Simulation summary

- Al4Se3S3 in Cm, -1% uniaxial strain along [001]: rVV10 energy difference ΔE with respect to the unstrained lattice 0.641 meV per atom, σ_uniaxial (tensile > 0) -0.938 GPa
- Ag2 Al1 Co3 in C2/m, no. 12: EAM (force field) lowest ω_opt(Γ) (< 0 if imaginary) 90.71 cm-1
- Mg1 N1 Y3 in Pm-3m, no. 221, +3% biaxial strain in (001), no Poisson relaxation: SCAN energy difference ΔE with respect to the unstrained lattice 19.01 meV per atom, mean in-plane stress σ_∥ (positive = tensile) 4.241 GPa
- 9R-zinc sulfide in R3m, no. 160: r2SCAN+D3(BJ)-ATM calculated smallest direct gap 2.752 eV [lab value: ZnS (zinc blende, F-43m): band gap = 3.68 eV (direct, bulk)]
- FeB-type hafnium monosilicide: DFT-LDA volume per atom 16.4 Å3/atom [lab value: volume = 16.97 Å³/atom (diffraction)]
- ordered SrCaMgSbAs0.5P0.5 in Cm, no. 8: r2SCAN+D3(BJ) m_e* 0.32 m₀
- Pt1 S3 Sn1 Te1 in Pm, no. 6: r2SCAN+D3(BJ) cell parameter a 5.816 Å, b 3.736 Å, lattice constant c 6.405 Å, theoretical density 6.417 g/cc, mean nearest-neighbour distance 2.467 Å, mean interatomic distance between tellurium and its 3 nearest neighbouring atoms 2.705 Å
- Rb1 S4 Tl1 Y2 in P-6m2, no. 187: DD-r2SCANH calculated energy band gap 3.30 eV
- Ni3 Sn1 in Pm-3m, no. 221, constrained to the Ni3Ga lattice: GGA-PBEsol lowest ω_opt(Γ) (< 0 if imaginary) 189.3 cm-1
- Hf1 Ni1 Si1 in I4/mmm, no. 139: MACE-MPA-0 (machine-learned potential) B_0 157 GPa
- Cu2 Hg1 S4 Ti1 in I-42m, no. 121: mBEEF calculated smallest direct gap 0.560 eV
- C3 N3 Ta1 Ti5 in P4mm, no. 99: PET-MAD-S 1.6 (machine-learned potential) ΔE_f -1.47 eV per atom
- Ge1 N3 Sr3 in R-3, no. 148: optB88-vdW m_e* 0.96 m₀
- Ag3 C6 Li1 Na2 in R32, no. 155, uniaxial [11-20] strain of +2.25%: r2SCAN meta-GGA static ε_r 5.0
- scandium oxide in R-3, no. 148, constrained to the In2O3 lattice: r2SCAN meta-GGA lowest ω_opt(Γ) (< 0 if imaginary) 165.9 cm-1, direction-averaged optical dielectric constant 4.162, polarization-averaged long-wavelength refractive index 2.040, birefringence (n_e − n_o) -0.125 [lab value: unstrained Sc2O3 (Ia-3): electronic permittivity = 3.96 (square of refractive index), refractive index = 1.88 (at 550 nm)]
- La1 Se6 Sr2 Ta1 in R-3, no. 148: GGA-PBEsol lowest ω_opt(Γ) (< 0 if imaginary) 32.31 cm-1
- Au2ZnSiS2Te2 in C2: GGA-PBEsol (remark: doubtful) static ε_r 15.0
- strontium metavanadate in C2/m, no. 12: mTASK directionally averaged hole effective mass (harmonic mean) 1.689 m₀
- As1 Na1 Sr1 in F-43m, no. 216: GGA-PBEsol (remark: doubtful) directionally averaged hole effective mass (harmonic mean) 1.114 m₀
- ordered Sn0.375Si0.625 in R3m, no. 160, constrained to the Ge3Si5 lattice: HSE06 hybrid DFT average DOS within approximately ±0.2 eV of the Fermi level 0.161 states/eV per atom
- NiAs-type aluminum arsenide in P6_3/mmc, no. 194, -2.4% (0001) biaxial strain: r2SCAN-L volume per atom 17.6 Å3/atom [lab value: unstrained AlAs (F-43m): volume = 22.67 Å³/atom (diffraction)]
- Ni1 P1 Zr1 in P-6m2, no. 187: PET-OMat-S (machine-learned potential) G_VRH 97.35 GPa, polycrystalline Young's modulus (Hill) 246.7 GPa, second-order elastic constant C11 329.7 GPa, second-order elastic constant C12 151.2 GPa, second-order elastic constant C13 105.4 GPa, second-order elastic constant C33 240.7 GPa
- P4 Pd2 Sr1 in I4/mmm, no. 139: LAK (remark: doubtful: it includes the strain energy of another functional's geometry) ΔE_f -0.61 eV per atom
- CdO in P63/m: GW (G0W0 from HSE06) calculated energy band gap 1.18 eV [lab value: CdO (phase not stated): optical gap = 2.1 eV (table mostly from optical gaps)]
- NaLiSn2F6 in R3: GGA-PBEsol m_e* 0.65 m₀
- SrPdBr6 in R-3m: r2SCAN meta-GGA volume per atom 34.3 Å3/atom
- In1 Mg1 Pd1 Ti1 in P4mm, no. 99, constrained to the MgTiCuIn lattice: LAK calculated energy band gap 0.00 eV
- Ba1 Pd1 Zn2 in R-3m, no. 166: GGA-PBEsol (remark: without LO-TO splitting) ω_max(Γ) 186 cm-1
- thortveitite (scandium disilicate), external pressure of 12 GPa: rigid-ion Morse (force field) volume per atom 11.0 Å3/atom [lab value: Sc2Si2O7 (C2/m) at ambient pressure: volume = 11.47 Å³/atom (diffraction)]
- Ga1 La1 Pt1 Zn2 in I4mm, no. 107: r2SCAN meta-GGA average DOS within approximately ±0.2 eV of the Fermi level 0.588 states/eV per atom, directionally averaged bare plasma frequency 5.160 eV, Drude ħω_p (ab-plane component) 5.224 eV, free-carrier plasma energy in the c direction 5.029 eV, (ρλ)_avg over directions 11.57 10⁻¹⁶ Ω m², basal-plane ρλ 10.77 10⁻¹⁶ Ω m²
- F6 Mn1 Sr1 in R-3m, no. 166: PET-OMat-S (machine-learned potential) (remark: without LO-TO splitting) ω_max(Γ) 578 cm-1
- Co1 Hf2 in P-3m1, no. 164: GGA-PBEsol calculated energy band gap 0.00 eV [lab value: Co1 Hf2 (E9_3, Fd-3m): band gap = 0 eV (a metal, no gap)]